At the PBEsol level, PtS [P42/mmc] (+0.75% biaxial strain in the (001) plane) shows a (001) out-of-plane strain of -0.632 %.
At the PBE level, Ti3Cr3Al2C4 [P3m1] shows an atomic volume of 11.6 Å³ per atom.
At the vdW-DF2 level, Co₂Ge [Pnma] ((010) in-plane biaxial strain of -1%) shows a net magnetization of 0.34 Bohr magnetons per atom.
At the PBEsol level, a 2D sheet of HfSeO (biaxial in-plane strain ε = +1%) (remark: doubtful) shows an EA of 2.52 eV.
At the PBEsol level, B1 BaS (uniaxial strain ∥ [001]: +1%) shows a computed direct band gap of 2.129 eV. In the lab, unstrained BaS (NaCl type, Fm-3m) shows a smallest direct gap of 3.94 eV (single crystal, 2 K, direct gap at X point).
At the PBEsol level, Hf₅GaSn₃ [P6₃/mcm] (uniaxial strain ∥ [11̄00]: -1.5%) shows a unit-cell edge length a of 8.452 Å, a c-axis lattice parameter of 5.771 Å, a calculated density of 12.14 g/cc, an average nearest-neighbor distance ⟨d_NN⟩ of 2.805 Å, a shortest Sn–neighbor distance in the first coordination shell of 2.897 Å and a d_max from Sn to its first coordination shell of 3.630 Å. In the lab, unstrained Hf5GaSn3 (P63/mcm) shows a = 8.556, c = 5.786 Å (single crystal, single-crystal X-ray diffraction).
At the MACE-MPA-0 (machine-learned potential) level, ordered Sn₀.₃₇₅Ge₀.₆₂₅ [P4̄3m] shows an atomic volume of 27.4 Å³ per atom.
According to HSE06@PBE, ordered Sn₀.₅Ge₀.₅Se [Pmn2₁] has a computed band gap of 0.92 eV.
According to PET-OMAD-S (machine-learned potential), ScGeSbTe₄ [I4̄m2] ((001) in-plane biaxial strain of -1.5%) has an atomic volume of 28.6 Å³ per atom.
According to PBE, Pb₈S₂Se₅Te [Pm] has a computed band gap of 0.31 eV.
According to PBE+D3(BJ), CdI2-type MgI₂ (+2.25% [11̄00]/[112̄0] shear strain) has an E_strained − E_unstrained of 0.944 meV per atom and a shear stress σ_s of 0.402 GPa.
At the PET-MAD-S 1.6 (machine-learned potential) level, antiperovskite Sr₃SnO (uniaxial strain ∥ [110]: -2%) (remark: without LO-TO splitting) shows a highest-frequency Γ mode without LO–TO splitting of 271 cm^-1.
According to LDA, K₂SnCl₆ [Fm3̄m] (uniaxial strain ∥ [110]: +2.4%) has an E_strained − E_unstrained of 0.850 meV per atom and a uniaxial stress σ (positive in tension) of 0.582 GPa.
At the PBE level, Si₅C₃Ge₂ [I4̄m2] (at 3 GPa) (remark: doubtful: the k-mesh, or the interpolation on it, may be too coarse) shows a D(E) averaged from about 0.2 eV below to about 0.2 eV above E_F of 0.162 states/eV per atom.
According to WC, BiSbO₄ [P1̄] (at 5 GPa) has a computed direct band gap of 2.167 eV.
At the LDA level, InBi [P4/nmm] shows a D(E) averaged from about 0.4 eV below to about 0.4 eV above E_F of 0.354 states/eV per atom.
According to LDA, EuScAl₈ [C2/m] (uniaxial strain ∥ [010]: -1.5%) has a D(E) averaged from about 0.2 eV below to about 0.2 eV above E_F of 0.529 states/eV per atom, a spin polarization near the Fermi level of 15.45 %, a largest atomic spin magnetic moment of 6.514 μB, an E_strained − E_unstrained of 0.667 meV per atom and a uniaxial stress σ (positive in tension) of -0.724 GPa.
According to HSE06, Sr₄ScNbSe₈ [C2/m] has a computed band gap of 0.46 eV.
According to SevenNet-l3i5 (machine-learned potential), Pb₃F₅I [Cmc2₁] (+2.4% [010]/[100] shear strain) (remark: doubtful: it relaxed to a cell whose proportions differ from the given one's by over 8%) has an E_strained − E_unstrained of 0.469 meV per atom and a shear stress σ_s of 0.270 GPa.
At the PBEsol level, Fe₃Ni₂ [C2/m] (uniaxial strain ∥ [001]: -2.25%, transverse dimensions constant) shows a D(E) averaged from about 0.2 eV below to about 0.2 eV above E_F of 1.139 states/eV per atom, a spin polarization near the Fermi level of -35.99 %, a largest atomic spin magnetic moment of 2.439 μB and a uniaxial stress σ (positive in tension) of -9.306 GPa. In experiments on unstrained Fe0.6Ni0.4 (alloy, Fm-3m), the ordered moment is 2.44 μB (polycrystal, for Fe, 298 K, disordered, neutron scattering).
According to AM05, delta-WN [P-6m2] has an atomic volume of 10.1 Å³ per atom. As measured, it has a volume of 10.23 Å³/atom (diffraction).
According to PET-OMat-S (machine-learned potential), K₂PtBr₄ [P4/mmm] (+2.4% (001) biaxial strain, out-of-plane dimension fixed) has an E_strained − E_unstrained of 3.157 meV per atom and a mean in-plane stress σ_∥ (positive = tensile) of 0.543 GPa.
According to PBE, Nb₄CN₃ [Cmmm] has a D(E) averaged from about 0.2 eV below to about 0.2 eV above E_F of 0.424 states/eV per atom.
According to r2SCAN, rock-salt CaS [Fm-3m] (at 3 GPa) has a temperature of fusion (T_fus) of 3135 K. In the lab, CaS (Fm-3m) at ambient pressure shows a melting point of 2400 °C.
According to r2SCAN, MgTi₂O₄ spinel [Fd3̄m] has a D(E) averaged from about 0.4 eV below to about 0.4 eV above E_F of 0.438 states/eV per atom, a spin polarization near the Fermi level of 77.95 % and a largest atomic spin magnetic moment of 0.643 μB.
According to PBEsol, Sn₂HfTiO₆ [Amm2] (uniaxial strain ∥ [001]: -2.4%) has a unit-cell edge length a of 7.864 Å, a lattice constant b of 5.766 Å, a c-axis lattice parameter of 5.785 Å, a calculated density of 7.088 g/cc, an average nearest-neighbor distance ⟨d_NN⟩ of 1.969 Å and a shortest O–neighbor distance in the first coordination shell of 1.832 Å.
According to MACE-MPA-0 (machine-learned potential), NiCu₅Al₂ [R3̄m] ((112̄0) in-plane biaxial strain of -2%) has an E_strained − E_unstrained of 9.376 meV per atom and a mean in-plane stress σ_∥ (positive = tensile) of -6.437 GPa.
At the r2SCAN level, Cd2PbSSe2 [I-4m2] (remark: doubtful) shows a directionally averaged hole effective mass (harmonic mean) of 1.193 mₑ.
According to PBE, 8H-SiC [P63mc] (+0.8% uniaxial strain along [1-100]) has an average strain perpendicular to the loading direction of -0.112 %.
According to PET-OMat-S (machine-learned potential), ordered Mg₀.₂₅Cd₀.₇₅ [P6̄m2] has a G_H of 7.31 GPa, a Young's modulus E in the Hill approximation of 20.61 GPa, a C11 of 46.22 GPa, a C12 of 29.20 GPa, a C13 of 36.13 GPa and a C33 of 49.19 GPa. Experiment gives Mg0.25Cd0.75 (P63/mmc) a shear modulus of 11 GPa (Voigt average from measured stiffnesses).
At the PBE level, ScFePd [Imma] shows a net magnetization of 0.70 Bohr magnetons per atom.
At the MACE-MPA-0 (machine-learned potential) level, YLuTaNbO₈ [P2] shows a G_H of 57.64 GPa, a Young's modulus E in the Hill approximation of 150.0 GPa, a VRH Poisson's ratio of 0.301, a longitudinal wave velocity of the polycrystalline aggregate of 5.226 km s⁻¹, an aggregate shear-wave velocity V_S of 2.787 km s⁻¹ and a θ_D from elastic constants of 400.3 K.